Simulation summary

crystal, symmetry, case, functional, remark, result, observed
Ba3Ga4Si2, C2/m, -, DFT-LDA, -, average DOS within approximately ±0.2 eV of the Fermi level 0.503 states/eV per atom, -
intermetallic Ni5CuAl4, "P4/mmm, tetragonal", -, r²SCAN, -, lattice parameter a 2.878 Å; lattice parameter c 13.95 Å; ρ 6.683 g/cm3; mean nearest-neighbour distance 2.460 Å, -
Mn2CoGe, P4/mmm, -, HSE, doubtful: it relaxed to a cell whose proportions differ from the given one's by over 8%, elastic stiffness constant C13 53.01 GPa; elastic stiffness constant C33 105.2 GPa; elastic stiffness constant C44 79.82 GPa; max. atomic spin moment m_s 4.236 Bohr magnetons; VRH Poisson's ratio 0.193; polycrystalline longitudinal sound velocity 4.819 km s⁻¹, -
CuPbS3 (copper lead sulfide), "P21/m, monoclinic", -, HSE, doubtful: it includes the strain energy of another functional's geometry, formation energy from the elements -0.07 eV atom⁻¹, -
TaPt2Ni, I-4m2, -, r²SCAN, -, formation energy from the elements -0.63 eV atom⁻¹, -
Pt4GeTe5, R-3m, -, SOGGA, -, average DOS within approximately ±0.2 eV of the Fermi level 0.485 states/eV per atom, -
Nb3Te2 (niobium telluride), "I4/mmm, tetragonal", -, r²SCAN+D3(BJ), -, atomic volume 22.2 Å3/atom, -
intermetallic RuCuAl3, "I4mm, tetragonal", -, GGA-PBEsol, doubtful: two programs disagree under PBEsol, refractive index at a wavelength of 193 nm 1.398, -
CuAu-ordered CuInS2, P-4m2, +0.5% uniaxial strain along [110], MS2, -, atomic volume 21.3 Å3/atom, unstrained CuInS2 (I-42d): volume = 21.20 Å³/atom (diffraction)
intermetallic Hf2Ti2IrCu, "P4/mmm, tetragonal", (001) in-plane biaxial strain of -3.6%, GGA-PBEsol, -, "average DOS within approximately ±0.2 eV of the Fermi level 0.552 states/eV per atom; elastic strain energy 30.36 meV atom⁻¹; average in-plane normal stress (+ tensile, − compressive) -7.966 GPa", -
CsGeH, "P21/m, monoclinic", -, GGA-PBEsol, -, ρ 4.262 g/cm3; mean nearest-neighbour distance 2.021 Å; lattice parameter a 5.380 Å; lattice constant b 4.211 Å; lattice parameter c 7.525 Å; β angle of the conventional unit cell 109.3 deg, -
Ca3Ga2O6, I4/mmm, -, LAK, -, formation energy from the elements -2.74 eV atom⁻¹, -
ZnSnS (zinc tin sulfide), "P3m1, trigonal", -, MS2, -, average DOS within approximately ±0.2 eV of the Fermi level 0.332 states/eV per atom; average v_F 8.528 10⁵ m/s, -
Hf4C2TeSe, P-6m2, -, r²SCAN, -, average DOS within approximately ±0.2 eV of the Fermi level 0.183 states/eV per atom; G_Hill 112.5 GPa; VRH-averaged elastic modulus E 273.1 GPa; elastic stiffness constant C11 293.7 GPa; elastic stiffness constant C12 81.07 GPa; elastic stiffness constant C13 92.73 GPa, -
ZnGaF5 (zinc gallium fluoride), "Immm, orthorhombic", -, DFT-LDA, doubtful: it includes the strain energy of another functional's geometry, formation energy from the elements -2.61 eV atom⁻¹, -
intermetallic Ru3CoNiCu5, "P4mm, tetragonal", under 8 GPa pressure, HSE, -, theoretical band gap 0.00 eV, -